Calculated properties

We ran rev-vdW-DF2 on rhombohedral Hf2Os3Sb2 (hafnium osmium antimonide) (space group R3m, #160) and found that its V/N is 19 Å3/atom.
We ran r2SCAN+rVV10 on tetragonal Co2PtS3 (cobalt platinum sulfide) (space group P-4m2, #115) and found that its V/N is 18 Å3/atom.
We ran r2SCAN+rVV10 on rhombohedral Ca2La2O2S3 (space group R-3m, #166) and found that its V/N is 21 Å3/atom.
We ran r2SCAN meta-GGA on orthorhombic intermetallic Cs4Pb2Sn7 (space group Imm2, #44) and found that its V/N is 47 Å3/atom.
We ran r2SCAN+rVV10 on RbAlF4 (space group P4/mbm) and found that its V/N is 13 Å3/atom. In experiments on it, the volume is 13.74 Å³/atom (diffraction).
We ran r2SCAN+U on tetragonal GdVO4 (gadolinium vanadate) (space group I4_1/a, #88) and found that its V/N is 12 Å3/atom. In experiments on GdVO4 (I41/amd), the volume is 13.63 Å³/atom (diffraction).
When tetragonal NaVN2 (sodium vanadium nitride) (space group I-42d, #122) is calculated with r2SCAN meta-GGA, the V/N is 13 Å3/atom.
When Sm2Pt2Cd (space group P4/mbm) is calculated with r2SCAN meta-GGA, the V/N is 23 Å3/atom.
We ran GGA-PBE on tetragonal Ba2OTe (space group P4/nmm, #129) and found that its V/N is 33 Å3/atom. Measurements on it find a volume of 31.49 Å³/atom (200 K, diffraction).
When Na2NiF4 (space group Cmmm) is calculated with r2SCAN+rVV10, the V/N is 13 Å3/atom.
We ran r2SCAN meta-GGA on monoclinic Cs2Au2CdAs2 (cesium gold cadmium arsenide) (space group C2/m, #12) and found that its V/N is 40 Å3/atom.
We ran r2SCAN meta-GGA on arsenopyrite-type rhodium diantimonide and found that its V/N is 22 Å3/atom. When it is measured, the volume is 21.58 Å³/atom (diffraction).
When tetragonal KBaMn4P4 (potassium barium manganese phosphide) (space group P4/mmm, #123) is calculated with r2SCAN meta-GGA, the V/N is 21 Å3/atom.
When rhombohedral KNa2Au3Te3 (potassium sodium gold telluride) (space group R-3c, #167) is calculated with r2SCAN+rVV10, the V/N is 27 Å3/atom.
When orthorhombic ordered W0.5Mo0.5Te2 (space group Pmn2_1, #31) is calculated with r2SCAN meta-GGA, the V/N is 28 Å3/atom.
When orthorhombic Cs6PtTe2 (cesium platinum telluride) (space group Immm, #71) is calculated with GGA-PBE, the V/N is 56 Å3/atom.